DFT results

Within DFT (LDA), a (101̄0)-oriented caesium dichloroiodide surface (R3̄m, #166) (film thickness 7.2 Å) is found to have an electron affinity (EA) of 4.04 eV.
a (110)-oriented indium(III) phosphide surface (film thickness 10.4 Å) was studied in DFT-PBEsol, where its electron affinity (EA) equals 4.19 eV. In experiments on the (110) surface of InP (F-43m), the electron affinity is 4.4 eV ((110) face, derived from the photoelectric threshold).
An isolated sheet of BiSbSeTe₂ (C2/m, #12) (number of layers: 2) was studied in r2SCAN+D3(BJ)-ATM, where its electron affinity (EA) equals 4.37 eV.
Within HSE06@PBE, an isolated sheet of ReAg₂Cl₆ (R3̄, #148) (layer number N = 1) is found to have an electron affinity (EA) of 4.78 eV.